| Compound | Space group | Case | Theory | Remark | Result | measured |
|---|---|---|---|---|---|---|
| Co3Ga | P63/mmc | Al substituting for Ga, 1 in 6 | DFT (PBEsol) | - | density of electronic states g(E) within roughly 0.4 eV on either side of the Fermi level 1.346 states/eV per atom; spin polarization near E_F -65.47 %; total spin magnetic moment of the cell 22.35 μ_B; max. atomic spin moment m_s 1.289 μ_B | - |
| NiO | Fm-3m | - | DFT (PBE) | not the ground state; doubtful | cell volume per atom 9.4 A^3/atom | volume = 9.08 Å³/atom (diffraction) |
| In3GaSe3S | No. 6 | freestanding sheet, 1 ML | DFT-LDA | - | ionisation energy 6.00 eV | - |
| chalcopyrite MgSnP2 | - | (1 1 0) surface plane, slab thickness = 6.3 Å | HSE06@PBE | - | calculated E_g^dir 1.317 eV | - |
| Bi2ZnS4 | No. 122 | - | DFT (PBE) | - | reciprocal of the direction-averaged inverse hole effective mass 2.427 m0 | - |
| SiGe | Pmma | (001) surface, 22.0 Å film, hydrogen-capped | MS2 | - | ionisation energy 4.76 eV | - |
| HfVS4 | No. 10 | freestanding sheet, 2-layer | DFT-LDA | - | magnetization M 0.15 Bohr magnetons per atom | - |
| RbAuBr3 | No. 12 | - | DFT (PBEsol) | - | ΔE_f -0.98 eV atom⁻¹ | - |
| ScPO4 | No. 82 | (1 0 0) surface plane, slab thickness = 14.3 Å | r2SCAN meta-GGA | - | surface energy γ 0.94 J/m^2 | - |
| η-AuSn4 | No. 68 | (0 0 1) surface plane, slab thickness = 9.8 Å | DFT (PBEsol) | - | electron work function 4.38 eV | - |
| Pb2Bi2Te5 | No. 164 | neutral V_{Te} (next to 6 Bi), calculated in a cell of 36 atoms | r²SCAN+rVV10 | - | average outward displacement of the defect's nearest neighbors -0.174 angstrom; displacement d_max of the most displaced host atom 0.597 angstrom | - |
| BaCaRu2O6 | Fm-3m | - | DFT (PBE) | - | magnetization M 0.37 Bohr magnetons per atom | - |